cubic Mn2O3: calculated and measured properties

Lattice constant a. Calculations give 9.409 Å with r2SCAN meta-GGA and 9.382 Å with GGA-PBEsol. Experiment gives 9.411 Å (bixbyite, cubic) and 9.41 Å (β, cI80).

Volume. Calculations give 11.11 Å³/atom with SevenNet-0 (machine-learned potential), 11.1 Å³/atom with PET-OMat-S (machine-learned potential), 10.32 Å³/atom with GGA-PBEsol, 9.687 Å³/atom with DFT-LDA, 11.1 Å³/atom with SevenNet-l3i5 (machine-learned potential), 10.44 Å³/atom with r2SCAN meta-GGA, 10.35 Å³/atom with OFR2, 11.19 Å³/atom with MACE-MPA-0 (machine-learned potential), 10.59 Å³/atom with r2SCAN+U and 10.36 Å³/atom with vdW-DF-C09. In the lab it is 10.43 Å³/atom (diffraction) and 10.48 Å³/atom (diffraction).

Cohesive energy. Calculations give 5.07 eV/atom with r2SCAN meta-GGA. In the lab it is 2267.9 kJ/mol, or 4.701 eV per atom (enthalpy of atomisation at 298 K).

Bulk modulus. Calculations give 189.6 GPa with GGA-PBEsol. In the lab it is 169.1 GPa (powder, synchrotron X-ray diffraction in a diamond anvil cell).

Formation energy. Calculations give -2.082 eV/atom with r2SCAN meta-GGA, -1.839 eV/atom with OFR2, -1.825 eV/atom with vdW-DF-C09, -1.792 eV/atom with DFT-LDA, -2.01 eV/atom with r2SCAN+U and -1.681 eV/atom with GGA-PBEsol. Experiment gives -232.1 kcal/mol, or -2.013 eV/atom (formation enthalpy, Mn2O3 type, 298 K) and -959 kJ/mol, or -1.988 eV/atom (formation enthalpy, cubic).

Density. Calculations give 4.95 g/cm³ with r2SCAN+U, 5.079 g/cm³ with GGA-PBEsol and 5.02 g/cm³ with r2SCAN meta-GGA. Measurements give 4.81 g/cm³ (given as specific gravity), 4.89 g/cm³ (α, 298 K) and 5.032 g/cm³ (bixbyite, Tl2O3 type, 298 K, X-ray density).